Simulation summary

compound & symmetry & system & method & computed min. direct gap [eV] & experiment \\
\hline
orthorhombic Ga3AlAs4 & Amm2 & at a pressure of 2 GPa & GW (G₀W₀@PBE) & 1.354 & Ga0.75Al0.25As (alloy, F-43m): band gap = 1.81 eV (film, 300 K, direct, reflectivity) \\
orthorhombic Pb2TiSnO6 & Pmm2 & (001) in-plane biaxial strain of +0.75% & DFT-HSE06 & 3.397 & - \\
trigonal InGaAlN3 & P3m1 & - & PBE0 & 2.616 & - \\
Mo3Se5S & - & two-dimensional crystal & HSE03 & 1.785 & - \\
orthorhombic ScInN2 & Pmn21 & uniaxially strained by +2.4% along [001], zero transverse strain & r²SCAN+D3(BJ) & 1.824 & - \\
rhombohedral Zn2LaSbO6 & R-3 & - & WC & 2.801 & - \\
cubic SnSi & F-43m & (111) in-plane biaxial strain of -3% & DFT-PBE & 0.701 & - \\
ZrHfO4 & P-4m2 & - & WC & 4.272 & - \\
In2Al3P5 & Imm2 & +2% biaxial strain in the (100) plane, other dimensions held & HSE06@PBE & 1.944 & - \\
orthorhombic BePbF4 & Pnma & - & HSE06@PBE & 6.637 & - \\
SrBiO2I & Cmcm & -1.5% uniaxial strain along [100], other dimensions held & PBEsol+D3 & 3.192 & - \\
tetragonal SrPbGe2O6 & P4/mmm & uniaxial [001] strain of +1.5% & DFT-r2SCAN & 0.595 & - \\
rhombohedral InGa3AlP5 & R3m & - & DFT-r2SCAN & 1.611 & - \\
trigonal Ga6PAs5 & P3m1 & keeping the Al6PAs5 lattice & revPBE+D3 & 0.705 & - \\
GaAlO3 & R3c & - & GW (G₀W₀@PBE) & 5.811 & GaAlO3 (alloy, R-3c): band gap = 6.45 eV (film, XPS energy-loss onset) \\
cubic RuO4 & - & at a pressure of 2 GPa & HSE06@PBE & 3.573 & - \\
tetragonal Ba3In2O6 & I4/mmm & (100) in-plane biaxial strain of -2.4% & DFT (LDA) & 1.359 & - \\
trigonal Sc2S2Se & P-3m1 & - & DFT-HSE06 & 2.325 & - \\
trigonal In3PAsSb & P3m1 & - & PBE0 & 0.443 & - \\
YLuTa2O8 & C2 & +2% uniaxial strain along [010] & mBJ & 5.470 & - \\
orthorhombic Bi2Al4O9 & Pbam & [001]–[010] shear strain: +2.25% & HSE06@PBE & 3.985 & - \\
orthorhombic WMo3Te8 & Pmm2 & uniaxial [001] strain of +2% & rev-vdW-DF2 & 0.833 & - \\
K2TaNbO6 & P4/mmm & - & r²SCAN+rVV10 & 2.379 & - \\
trigonal Al3SbAs2 & P3m1 & [11-20]–[1-100] shear strain: +6.75% & GW (G₀W₀@LDA) & 0.577 & - \\